First-principles data

Formula  Symmetry  measured  Functional  Mean atomic volume [Å³/atom]
Y₄Rh₇As₆  #229  -  r²SCAN  17.2
CsErZnTe₃  #63  volume 35.01 Å³/atom (153 K, diffraction)  HSE06+D3  33.3
ScRuSi  #62  -  r²SCAN  15.9
NaV₃O₇  #5  -  r²SCAN  12.5